[r2SCAN] B2 CaO: volume = 12.3 Å³ per atom [experiment: CaO (Fm-3m): volume = 13.94 Å³/atom (298 K, diffraction)]
[r2SCAN+SOC] TaWMo2N4 in P-3m1, P = 6 GPa: volume = 10.0 Å³ per atom
[HSE06] ecandrewsite (ZnTiO3): volume = 10.3 Å³ per atom
[AM05] LaSF in P-6m2: volume = 19.5 Å³ per atom [experiment: LaSF (P4/nmm): volume = 19.09 Å³/atom (diffraction)]
[PET-MAD-S 1.6 (machine-learned potential)] K2MgH3F in Immm, -1% isotropic strain within the (001) plane: volume = 15.2 Å³ per atom
[AM05] antiperovskite Sr3NSb in Pm-3m, -2% biaxial strain in the (001) plane: volume = 26.6 Å³ per atom
[LDA] FeGaPb in F-43m (remark: not the ground state): volume = 18.0 Å³ per atom
[PET-OMAD-S (machine-learned potential)] ReIr5 in Cmmm: volume = 14.1 Å³ per atom
[PBEsol] GeC2N4 in Pn-3m: volume = 23.2 Å³ per atom
[HSE06] CsRbCd2P2 in P4mm, +1.6% biaxial strain in the (001) plane: volume = 29.7 Å³ per atom
[r2SCAN+SOC] BaPtCuGe2 in I-4m2: volume = 21.6 Å³ per atom
[PBEsol] Cd2Si2Bi3Sb in C2: volume = 32.1 Å³ per atom